Calculated properties

GGA-PBE run on chalcopyrite copper gallium selenide, (110) surface, 3.9-Å-thick slab finished: ionization energy = 5.55 eV
GGA-PBEsol run on β-tin silicon finished: volume = 15.0 Å³ per atom; vs lab value: Si (Fd-3m): volume = 20.02 Å³/atom (diffraction)
SevenNet-l3i5 (machine-learned potential) run on TiSiC2 (R3m) finished: formation energy = -0.11 eV per atom
r2SCAN+rVV10 run on WSeTe (P63mc), two-dimensional crystal, 1L nanosheet finished: calculated smallest direct gap = 1.588 eV